## AlGeP [P3m1]
SCAN results
hole mass (harmonic mean over directions): 0.174 m_e

## S₄SnZr [C2/c], free-standing 2D crystal, 1L
rev-vdW-DF2 results
hole mass (harmonic mean over directions): 0.460 m_e

## ScSe₂ [P1̄], free-standing 2D crystal, 2 layers thick
LDA results
hole mass (harmonic mean over directions): 1.110 m_e

## Cs2RbMnO4 [Imm2]
r²SCAN results
remark: doubtful
hole mass (harmonic mean over directions): 5.416 m_e

## zirconium trisulfide [P2₁/m]
GLLB-SC results
hole mass (harmonic mean over directions): 0.769 m_e
measured: hole mass = 0.49 m_e (along a, nano-ARPES)

## Cl₃LiMn [R3̄]
WC results
remark: doubtful
hole mass (harmonic mean over directions): 2.516 m_e

## BiSSbTe₂ [Cm]
optB88-vdW results
hole mass (harmonic mean over directions): 0.255 m_e

## Tl4C2Se5S [P1]
r²SCAN results
hole mass (harmonic mean over directions): 1.060 m_e
energy of mixing from Tl2CS3 and Tl2CSe3 in the C2/c structure: -1.859 meV/atom

## AsIn₃P₂ [P6₃mc]
r²SCAN results
hole mass (harmonic mean over directions): 0.143 m_e

## Al₃F₁₈Gd₂La [Immm]
r²SCAN results
remark: doubtful
hole mass (harmonic mean over directions): 4.907 m_e

## BrSbSr₂ [I4₁/amd]
SOGGA results
hole mass (harmonic mean over directions): 0.309 m_e
shear modulus (Hill average): 17.81 GPa
Young's modulus (Hill average): 44.17 GPa
elastic constant C11: 82.61 GPa
elastic constant C12: 9.13 GPa
elastic constant C13: 8.94 GPa

## CdRb₂SnTe₄ [I4̄2m]
r²SCAN results
hole mass (harmonic mean over directions): 0.765 m_e

## Cl₃INV [P1̄], free-standing 2D crystal, 1L
rVV10 results
remark: doubtful
hole mass (harmonic mean over directions): 2.180 m_e

## Al₃GaS₂Se₄ [P1]
r²SCAN results
hole mass (harmonic mean over directions): 1.219 m_e
shear modulus (Hill average): 22.34 GPa
Young's modulus (Hill average): 54.69 GPa
energy of mixing from Ga2SSe2 and Al2SSe2 in the Imm2 structure: 1.799 meV/atom
Poisson's ratio (Hill average): 0.224
longitudinal speed of sound in a polycrystal: 4.163 km/s

## calcium orthogermanate [Fddd]
optB86b-vdW results
hole mass (harmonic mean over directions): 1.601 m_e

## Ba₂S₄SeSi [Cm]
MVS results
hole mass (harmonic mean over directions): 0.906 m_e

## Ag2CdSiS4 [I-42m]
LDA results
hole mass (harmonic mean over directions): 0.855 m_e

## AuCaClO₂Sr [P2/m]
PBEsol results
hole mass (harmonic mean over directions): 4.544 m_e
shear modulus (Hill average): 20.36 GPa
Young's modulus (Hill average): 54.66 GPa
highest zone-centre vibration of the computed cell: 602.9 cm⁻¹
energy of mixing from Ca2AuO2Cl and Sr2AuO2Cl in the R-3m structure: 7.729 meV/atom
Poisson's ratio (Hill average): 0.343

## Ga₃InSSe₃ [Pm], free-standing 2D crystal, 2 layers thick
rVV10 results
hole mass (harmonic mean over directions): 1.961 m_e

## BeCuGaS₄Zn [I4̄]
LDA results
hole mass (harmonic mean over directions): 0.509 m_e

## AcBiCs₂Te₄ [P2/m]
PBEsol results
hole mass (harmonic mean over directions): 0.502 m_e
shear modulus (Hill average): 13.30 GPa
Young's modulus (Hill average): 34.08 GPa
Poisson's ratio (Hill average): 0.281
longitudinal speed of sound in a polycrystal: 2.710 km/s
transverse speed of sound in a polycrystal: 1.495 km/s

## ZrSHCl [R3m], sheet, 1 layer
mBEEF results
hole mass (harmonic mean over directions): 0.641 m_e

## BiCa₄ITe₂ [I4/mmm]
vdW-DF2 results
remark: doubtful
hole mass (harmonic mean over directions): 0.416 m_e

## K4IBrCl2F4 [Amm2]
r²SCAN-L results
hole mass (harmonic mean over directions): 2.165 m_e

## Ge3AsP2 [C2/m]
LDA results
hole mass (harmonic mean over directions): 0.292 m_e

## KRb3AuBr2Cl [Pm]
PBEsol results
remark: doubtful
hole mass (harmonic mean over directions): 2.094 m_e

## Br₅Fr₄Tl [I4]
MS0 results
remark: doubtful
hole mass (harmonic mean over directions): 2.944 m_e

## Ca₃Ge₂O₈Pb [C2]
r²SCAN results
hole mass (harmonic mean over directions): 1.331 m_e
shear modulus (Hill average): 34.93 GPa
Young's modulus (Hill average): 93.31 GPa
highest zone-centre vibration of the computed cell: 762.2 cm⁻¹
Poisson's ratio (Hill average): 0.336
longitudinal speed of sound in a polycrystal: 5.360 km/s

## S₄TeZr [C2/m], free-standing 2D crystal, 2 layers thick
GLLB-SC results
hole mass (harmonic mean over directions): 0.342 m_e

## CsLaTe₂ [R3m]
PBEsol results
remark: doubtful
hole mass (harmonic mean over directions): 0.583 m_e

## Al₂As₈Ga₅In [C2]
r²SCAN results
hole mass (harmonic mean over directions): 0.156 m_e
energy of mixing from In3AlAs4 and Ga3AlAs4 in the I-42m structure: 7.905 meV/atom

## Al5N3As2 [C2]
PBEsol results
hole mass (harmonic mean over directions): 1.117 m_e